compound; space group; expt.; method; B0 [GPa]
Ga₄V₂O₉; C2/m; -; r2SCAN+U; 180
YInSe₃; R3m; -; r2SCAN+rVV10; 36
BaCaSi; Pnma; -; r2SCAN; 33
Ca₂NBr; R3̄m; -; r2SCAN; 61
Sm₂CoGa₈; P4/mmm; -; r2SCAN; 83
Bi₂FeGaO₆; Pc; -; r2SCAN+U; 109
TaMn2Pt9; P4/mmm; -; r2SCAN; 242
ScNi₄Au; F4̄3m; -; r2SCAN; 178
AgZn₂GaS₄; I4̄2m; -; r2SCAN+rVV10; 78
Cu₅FeO₈; F4̄3m; -; r2SCAN+U+rVV10; 192
K₂Sn₂O₃; I2₁3; -; r2SCAN; 27
CdPdSeO₆; P3̄1c; -; r2SCAN+rVV10; 146
Na₂ZrBr₆; R3̄; -; r2SCAN+rVV10; 14
K2ZnTe2; Ibam; -; r2SCAN+rVV10; 21
CaCo₅P₃; Cmcm; -; r2SCAN; 174
D019 Mn₃Ge; -; bulk modulus = 65.9 GPa (hexagonal kagome, antiferromagnetic, single crystal, 300 K, resonant ultrasound spectroscopy); r2SCAN; 70